cubic Cr₇Ge (space group Pm3̄, #200) by TM → volume 11.5 Å³ per atom
cubic Ni₇W (space group Fm3̄m, #225), uniaxial [111] strain of +2.4%, laterally clamped by PBEsol (remark: doubtful) → max. atomic spin moment m_s 0.423 Bohr magnetons
monoclinic Pb₅Cd₃O₈ (space group Cm, #8) by PBEsol → computed bandgap energy 1.27 eV
tetragonal Pd₂UGe₂ (space group I4/mmm, #139) by PBEsol → formation energy from the elements -0.43 eV/atom
hexagonal ScF₃ (space group P6₃/mmc, #194), in the YF₃ lattice by HSE06+BSE → exciton binding energy (lowest direct state) 1.373 eV, energy of the lowest optically active exciton 5.171 eV, refractive index at 589 nm including excitonic effects 1.884 [lab value: unstrained ScF3 (Pm-3m): refractive index = 1.4 (single crystal, refractometry at 589 nm)]
orthorhombic Bi₂InS₄ (space group Pbam, #55) by PBEsol → formation energy from the elements -0.36 eV/atom
tetragonal W₅CoTa₄ (space group P4/mmm, #123) by PBEsol → D(E) averaged from about 0.2 eV below to about 0.2 eV above E_F 0.687 states/eV per atom, spin polarization around the Fermi energy -5.49 %, Hill-averaged shear modulus G_H 90.84 GPa, Young's modulus E in the Hill approximation 244.5 GPa, elastic tensor component C11 393.7 GPa, elastic tensor component C12 206.5 GPa
hexagonal Fe₃Mn₂Ge (space group P6₃/mmc, #194) by r2SCAN → formation energy from the elements -0.03 eV/atom
LaSn2TaO6 (space group R-3) by SevenNet-0 (machine-learned potential) → lowest ω_opt(Γ) (< 0 if imaginary) -53.78 1/cm
trigonal GaTaZrC (space group P3̄m1, #164) by PET-MAD-S 1.6 (machine-learned potential) → volume 15.5 Å³ per atom
rhombohedral PtCoTi₂Si₂ (space group R3m, #160) by LDA → D(E) averaged from about 0.2 eV below to about 0.2 eV above E_F 0.655 states/eV per atom
hexagonal CoMnGe (space group P6₃/mmc, #194), uniaxially strained by -1.5% along [112̄0] by MACE-MPA-0 (machine-learned potential) → volume 12.5 Å³ per atom